Calculations on Al3PAs2 (C222) with PBE yield a length of lattice vector a of 5.659 Å, a b lattice parameter of 16.97 Å and a unit cell dimension c of 5.660 Å.

Calculations on the (100) surface of Ga3NAs2 (I-4m2) (5.7 Å film) with RPBE (remark: doubtful: it includes the strain energy of another functional's geometry) yield a specific surface energy of 0.49 J m-2.

Calculations on the (001) surface of rutile ZnF2 (P42/mnm) (6.3 Å film) with PBE yield an ionization potential of 8.26 eV.

Calculations on a neutral C interstitial in EuGe2-type CaSi2 (P-3m1) (27-atom cell) with r2SCAN yield an average DOS within approximately ±0.4 eV of the Fermi level of 0.175 states/eV per atom.

Calculations on a (11-20) slab of Cu3AuOS (R3m) (9.8 Å slab) with PBE yield an ionization potential of 5.19 eV.

Calculations on a neutral missing Ti atom (VTi) in columbite titania (supercell of 24 atoms, under oxygen-rich conditions) with PBEsol (remark: doubtful) yield a defect formation enthalpy ΔHf of 6.23 eV.

Calculations on a Mg-for-In substitution (MgIn) in InNaK2P2 (C2/c) (1 out of 4) with PBE (remark: doubtful: the moment doesn't fit the electron count, so bands are partly filled on this k-mesh) yield a cell spin magnetic moment of 0.606 μB and a largest atomic spin magnetic moment of 0.045 μB.

With r2SCAN, we obtain for the neutral N interstitial (N(i)) in Mo2WC3 (P-6m2) (simulation box of 24 atoms) an average DOS within approximately ±0.4 eV of the Fermi level of 0.172 states/eV per atom.

Calculations on a sheet of BiSbSe2Te (P2/m) (1 layer) with LDA yield an ionization potential of 5.69 eV.

Calculations on Se substituting for I in a sheet of Sc2PCl2I (1 in 4) with RPBE yield a calculated largest gap near EF of 0.732 eV and a calculated E_gap (HOMO-LUMO) of 0.000 eV.

With PBEsol, we obtain for a (001) slab of CuNi2Ru2 (C2/m) (16.1 Å slab) a specific surface energy of 3.52 J m-2.

Calculations on Bi substituting for Si in willemite-II Si3N4 (I-43d) (1 in 12) with PBEsol (remark: doubtful: the moment doesn't fit the electron count, so bands are partly filled on this k-mesh) yield a cell spin magnetic moment of 0.777 μB and a largest atomic spin magnetic moment of 0.108 μB.

Calculations on a sheet of 3R-MoSSe (R3m) (2 layers) with optB86b-vdW (remark: doubtful) yield an ionization potential of 5.91 eV.

Calculations on PbYPS (P4/mmm) with PBEsol yield a length of lattice vector a of 4.053 Å and a unit cell dimension c of 5.754 Å.

With PBE+D3(BJ), we obtain for a substitutional P dopant (PTe) in trigonal tellurium (doped with 3.7% phosphorus) (remark: doubtful: the k-mesh, or the interpolation on it, may be too coarse) a length of lattice vector a of 4.349 Å, a unit cell dimension c of 5.930 Å, a ⟨d⟩ from the doped site to its 2 NNs of 2.572 Å and a relative change in volume per atom of 0.547 %.

Calculations on a (010) slab of AuIn2Sb3 (Imm2) (7.0 Å slab) with r²SCAN+rVV10 yield a work function of 4.95 eV.

With PBEsol, we obtain for a Cl-for-Te substitution (ClTe) in a sheet of HfTeS2 (doped with 12.5% chlorine) an average DOS within approximately ±0.4 eV of the Fermi level of 0.148 states/eV per atom.

With r2SCAN, we obtain for the (110) surface of zinc-blende BP (F-43m) (6.4 Å film) an average nearest-neighbour interatomic distance of 1.910 Å, a film thickness measured between the outermost atomic centers of 5.081 Å and a shortest interatomic distance of 1.887 Å.

With r2SCAN, we obtain for a (100) slab of anduoite (ruthenium diarsenide) (8.2 Å slab) (remark: doubtful: it includes the strain energy of another functional's geometry) a specific surface energy of 2.17 J m-2.

Calculations on Co2Ru (C2/m) with LDA yield an average DOS within approximately ±0.2 eV of the Fermi level of 1.214 states/eV per atom, a spin polarisation in the vicinity of the Fermi level of -3.34 % and a largest atomic spin magnetic moment of 1.389 μB.

With HSE06, we obtain for Ca2Cd2AsPCl2 (Pmm2) a calculated energy band gap of 0.82 eV.

With non-SCC DFTB (tight binding), we obtain for SiO2 (Pna21) a cell volume per atom of 13.9 Å³/atom. Experimentally, SiO2 (P3221) has a volume of 13.03 Å³/atom (diffraction).

Calculations on Al3Cu (P4/mmm) with PBE yield a length of lattice vector a of 2.801 Å and a unit cell dimension c of 7.728 Å.

With HSE06, we obtain for a (100) slab of Al3Sb2P (Cmc2_1) (12.5 Å slab) a calculated energy band gap of 1.84 eV.